1. SrIrCoB$_{2}$ in I$\bar{4}$m2: MACE-MPA-0 (machine-learned potential) bulk modulus K 85 GPa
2. MgScInAl in Pmmm: HSE12s bulk modulus K 69 GPa
3. MgPbSnSe$_{3}$ in P3m1: PET-MAD-S 1.6 (machine-learned potential) bulk modulus K 53 GPa
4. CaPdAgZn in R3m: PET-MAD-S 1.6 (machine-learned potential) bulk modulus K 53 GPa
5. IrPtAg$_{2}$Cu$_{6}$ in Pm: PET-OMat-S (machine-learned potential) bulk modulus K 148 GPa
6. RhAg$_{2}$ in I4/mmm: PET-OMat-S (machine-learned potential) bulk modulus K 124 GPa
7. ScRhCuAl in F$\bar{4}$3m: PBEsol bulk modulus K 145 GPa
8. YNiGe in P63/mmc: r2SCAN (remark: doubtful: it relaxed to a cell whose proportions differ from the given one's by over 8%) bulk modulus K 101 GPa
9. YSc2In2N5 in I4/mmm: SevenNet-0 (machine-learned potential) bulk modulus K 178 GPa
10. HgSiF6 in R-3: PET-MAD-S 1.6 (machine-learned potential) bulk modulus K 31 GPa
11. YCu4Zn2 in I4/mmm: PET-OMat-S (machine-learned potential) bulk modulus K 102 GPa
12. NbVW in P4/nmm: PBEsol bulk modulus K 224 GPa
13. Zn3InAlSe3S3 in P1: PBEsol bulk modulus K 45 GPa
14. W2Ru3Al in P4/mmm: HSE06 bulk modulus K 295 GPa
15. HfSnS$_{2}$Te$_{2}$ in P3m1: rVV10 bulk modulus K 31 GPa
16. Cs$_{3}$KPb$_{4}$O$_{6}$ in R3: MACE-MPA-0 (machine-learned potential) bulk modulus K 19 GPa
17. LaPd3Si in P4mm: MACE-MPA-0 (machine-learned potential) bulk modulus K 106 GPa
18. In2Ga3NAs4 in R3m: PBEsol bulk modulus K 71 GPa
19. In6Al2O in Fm-3m: PBEsol bulk modulus K 49 GPa
20. antifluorite sodium oxide: LDA bulk modulus K 58 GPa; vs expt.: bulk modulus = 55.6 GPa (synchrotron powder X-ray diffraction in a diamond anvil cell)
21. TiMoCN in R$\bar{3}$m: PBEsol bulk modulus K 321 GPa
22. NaCaAlH$_{6}$ in F$\bar{4}$3m: PBEsol bulk modulus K 40 GPa
23. Au$_{7}$Co in Fm$\bar{3}$m: PBEsol (remark: not the ground state) bulk modulus K 168 GPa
24. V4W in R-3m: PBEsol bulk modulus K 219 GPa